Calculated properties

MACE-MPA-0 (machine-learned potential) gives tetragonal Np₂Pt₂Tl in P4/mbm (remark: not the ground state; without LO-TO splitting) a highest-frequency Γ mode without LO–TO splitting of 120 cm^-1.
Stillinger-Weber (force field) predicts that orthorhombic ordered Cd₀.₂Zn₀.₈Se₀.₂Te₀.₈ in Imm2 (remark: without LO-TO splitting) has a highest-frequency Γ mode without LO–TO splitting of 301 cm^-1.
MACE-MPA-0 (machine-learned potential) gives monoclinic In₅Sn₂ in C2/m (remark: doubtful: it relaxed to a cell whose proportions differ from the given one's by over 8%; without LO-TO splitting) a highest-frequency Γ mode without LO–TO splitting of 93 cm^-1.
r2SCAN+D3(BJ) gives triclinic C₁₇H₁₀FN₃O₂ in P1̄ (at a pressure of 4.5 GPa) (remark: doubtful: the cell isn't fully relaxed; without LO-TO splitting) a highest-frequency Γ mode without LO–TO splitting of 3308 cm^-1.
rVV10 predicts that triclinic C₁₂H₁₂Cl₄N₂Ni in P1̄ (remark: without LO-TO splitting) has a highest-frequency Γ mode without LO–TO splitting of 3159 cm^-1.
PBEsol gives rhombohedral ordered Hg₀.₅Cd₀.₅S₀.₅Te₀.₅ in R3m (remark: without LO-TO splitting) a highest-frequency Γ mode without LO–TO splitting of 257 cm^-1.
HSE06+D3(BJ) gives monoclinic KrF₃ in P2₁/c (remark: without LO-TO splitting) a highest-frequency Γ mode without LO–TO splitting of 613 cm^-1.
PET-OMAD-S+D3(BJ) (machine-learned potential) gives monoclinic Si₂HCl₅ in P2₁/c (remark: without LO-TO splitting) a highest-frequency Γ mode without LO–TO splitting of 2191 cm^-1.
HSE06+D3(BJ) gives triclinic C₈H₁₂N₄ in P1̄ (remark: without LO-TO splitting) a highest-frequency Γ mode without LO–TO splitting of 3177 cm^-1.
PBEsol predicts that monoclinic TaWHf₂C₄ in C2/m (remark: without LO-TO splitting) has a highest-frequency Γ mode without LO–TO splitting of 703 cm^-1.
When Pb2ScTaO6 (Fm-3m) is measured, the highest zone-centre phonon is 823 cm⁻¹ (single crystal, Raman scattering). SevenNet-0+D3(BJ) (machine-learned potential) gives tetragonal lead scandium tantalum oxide in P4/mmm (remark: without LO-TO splitting) a highest-frequency Γ mode without LO–TO splitting of 756 cm^-1.
PET-MAD-S 1.6 (machine-learned potential) predicts that trigonal SnGe₂SSe₂ in P3m1 (remark: doubtful: it relaxed to a cell whose proportions differ from the given one's by over 8%; without LO-TO splitting) has a highest-frequency Γ mode without LO–TO splitting of 269 cm^-1.
PET-OMAD-S (machine-learned potential) predicts that In3As2Sb in Immm (remark: without LO-TO splitting) has a highest-frequency Γ mode without LO–TO splitting of 165 cm^-1.
r2SCAN+D3(BJ) predicts that triclinic C₃H₆N₈O₆ in P1̄ (at a pressure of 1 GPa) (remark: without LO-TO splitting) has a highest-frequency Γ mode without LO–TO splitting of 3618 cm^-1.
r²SCAN predicts that cubic Si₃As₄ in P4̄3m (-1.5% uniaxial strain parallel to [111]) (remark: without LO-TO splitting) has a highest-frequency Γ mode without LO–TO splitting of 436 cm^-1.
BEEF-vdW gives IrIn2 in Fm-3m (remark: without LO-TO splitting) a highest-frequency Γ mode without LO–TO splitting of 140 cm^-1.